DFT results

Within r²SCAN-L, Mn5Fe (Amm2) (remark: doubtful: the average over energy may be far from the value at the Fermi level itself, and can even change the other way) is found to have an electronic DOS in a window of about ±0.2 eV centered on the Fermi energy of 1.254 states/eV per atom.
Within B1WC, RbAlSe2O8 (P-3m1, No. 164) (at 16 GPa) is found to have a computed energy band gap of 5.34 eV.
Within PBE0@PBE, Ba2SnZr3O9 (P4/mmm, No. 123) (in the unit cell of Pb2SnZr3O9) is found to have a computed energy band gap of 5.03 eV.
Within BEEF-vdW, Mn3Fe3PtCo (P4mm) (+1.5% biaxial strain in the (001) plane) (remark: doubtful) is found to have a computed energy band gap of 0.00 eV.
Within HISS, MnAl6Pb2 (P-62m, No. 189) is found to have a net magnetization of 0.24 Bohr magnetons per atom.
Ba2La2Cu2Se3S3 (Pm, No. 6) ((001) in-plane biaxial strain of +4.5%) was studied in r2SCAN, where its total energy per atom referenced to zero strain equals 30.30 meV per atom and its mean in-plane stress (negative in compression) equals 3.516 GPa.
InGaAl4N2As4 (C2/m) was studied in PET-OMat-S (machine-learned potential), where its lowest zone-center optical phonon frequency (negative if imaginary) equals -77.45 1/cm.
Within HSE06, K2NaLaF6 (P4/mbm) is found to have a total-energy difference E − E(ordered I4/m) of 32.71 meV per atom.
Within MACE-MPA-0 (machine-learned potential), KBa2O6I (R-3, No. 148) is found to have a mean atomic volume of 16.9 Å3/atom.
KNaMnCl6 (P312, No. 149) was studied in r2SCAN (remark: doubtful), where its me* equals 3.75 m0.
LiSr2AuO4 (P4/mmm, No. 123) ((001) in-plane biaxial strain of +2%) was studied in r2SCAN, where its mh* (harmonic average over directions) equals 1.378 m0, its total energy per atom referenced to zero strain equals 9.205 meV per atom and its mean in-plane stress (negative in compression) equals 5.302 GPa.
Within r2SCAN, MnCoGe (I4mm, No. 107) (remark: doubtful: it relaxed to a cell whose proportions differ from the given one's by over 8%) is found to have a net magnetization of 1.79 Bohr magnetons per atom. Experiment gives MnCoGe (Pnma) a net moment of 1.38 μB/atom.